DFT (r2SCAN) run on Ag₅Au₄Sn (P1̄, triclinic) finished: ρ_calc = 13.39 g cm⁻³, signed distance to the hull of all other phases (positive above) = 30 meV/atom, cohesive energy of the solid = 3.18 eV atom⁻¹, electronic density of states at the Fermi level N(E_F) = 0.28 per eV per atom
DFT (r2SCAN) run on O₆Pa₂Pr(011̄3) (P3̄m1, trigonal) finished: workfunction = 2.78 eV
DFT (r2SCAN) run on low-temperature phase MnBi (P63/mmc) finished: bulk modulus K = 49 GPa
DFT-PBEsol run on GeHoPt (Pnma, orthorhombic) finished: ω_log = 11.1 meV, London penetration depth λ_L in the clean limit = 60 nm, ξ_clean = 697 nm, λ⟨ω²⟩ = 80 meV²
DFT (r2SCAN) run on Nb₂Si(101) (I4/mcm, tetragonal) finished: workfunction = 3.84 eV
DFT (r2SCAN) run on LuCu4In (F-43m), (210) surface finished: γ_surf = 1.72 J/m^2
r2SCAN+rVV10 run on S₂Sb(312̄) (C2/m, monoclinic) finished: γ_surf = 0.39 J/m^2
derived from AMSET without the carriers' screening of phonons (r2SCAN's bands fitted to HSE06's, with spin-orbit coupling), and from the phonons' Boltzmann equation (r2SCAN+rVV10) run on cubic BaSnO3 (Pm-3m) finished: peak p-type ZT at 900 K with the lattice thermal conductivity scaled from 300 K = 0.198
GW (G0W0 from r2SCAN) run on Ag2ZnGeTe4 (I-4), start: r²SCAN finished: calculated VBM–CBM gap = 0.88 eV
DFT (r2SCAN) run on Pd5InAl2 (I4/mmm) finished: ρ_calc = 9.65 g cm⁻³, signed distance to the hull of all other phases (positive above) = 2 meV/atom, cohesive energy of the solid = 4.52 eV atom⁻¹, electronic density of states at the Fermi level N(E_F) = 0.36 per eV per atom
r2SCANh run on AlCdInSe₄ (I4̄, tetragonal) finished: volume = 27.9 Å³/atom
r2SCAN+rVV10 run on Ga₂Mg₃Se₆ (R3, rhombohedral) finished: volume = 26.0 Å³/atom
DD-RSH-CAM with spin-orbit coupling run on AgGa3As2Se2 (P-4m2) finished: calculated VBM–CBM gap = 1.17 eV
DFT (r2SCAN) run on Ca₂InP₃Pt₇ (I4̄m2, tetragonal) finished: formation energy = -0.95 eV atom⁻¹
r2SCAN+rVV10 run on Li₃Pd₄ (I4/mmm, tetragonal) finished: volume = 12.9 Å³/atom
r2SCAN+U run on Cu₂NiO₂ (C2/c, monoclinic) finished: maximum phonon frequency ω_max at the Gamma point (no NAC) = 635 cm-1, fraction of the total IR intensity in the strongest line = 37 %, maximum IR mode intensity = 601 km/mol per formula unit, volume-normalized sum of all IR mode intensities = 26.00 km/mol per Å³, frequency of the most intense IR-active mode = 628 cm-1
DFT (r2SCAN) run on Nb₆PbTe₈ (P3̄, trigonal) finished: formation energy = -0.49 eV atom⁻¹
DFT (r2SCAN) run on InO(OH) (Pmn21) finished: formation energy = -1.57 eV atom⁻¹
strained cells' stresses (r2SCAN+rVV10) run on In₂SiTe (I4̄2d, tetragonal), temperature: 600, bands: hse06, carriers: electrons, doping: 19 finished: AMSET input longitudinal modulus = 78 GPa
Boltzmann equation in the hybrid HSE06 run on Cd₂SeTe₂Zn (Cm, monoclinic), temperature: 300 finished: directionally averaged HSE06 κ_L at 300 K = 5.53 W/(m·K), κ_L along the lowest-κ direction at 300 K (HSE06, BTE) = 5.10 W/(m·K), κ_L,max/κ_L,min at 300 K (HSE06, BTE) = 1.14, HSE06-BTE average phonon linewidth normalized by frequency at 300 K = 1.78 %, κ_C/(κ_P + κ_C) at 300 K (phonon BTE, HSE06) = 1.24 %
Boltzmann equation in the hybrid HSE06 run on Cu₂In₂MgS₅ (Cm, monoclinic) finished: κ_C/(κ_P + κ_C) at 300 K (phonon BTE, HSE06) = 3.00 %, κ_L,max/κ_L,min at 300 K (HSE06, BTE) = 1.27, κ_L along the lowest-κ direction at 300 K (HSE06, BTE) = 4.79 W/(m·K), HSE06-BTE average phonon linewidth normalized by frequency at 300 K = 3.20 %, directionally averaged HSE06 κ_L at 300 K = 5.4 W/(m·K)
DFT (r2SCAN) run on Ag₂O₃Si (Cmc2₁, orthorhombic) finished: calculated minimum direct band gap = 0.91 eV
perturbation theory (r2SCAN) run on sulvanite-type Cu₃NbSe₄ finished: AMSET input high-frequency relative permittivity = 7.2
QSGW with the vertex run on Li2ZrTeO6 (R3) finished: bandgap E_g (QSGW + vertex) = 6.31 eV, minimum direct band gap from QSGW with vertex corrections = 6.66 eV [observed: band gap = 4.08 eV]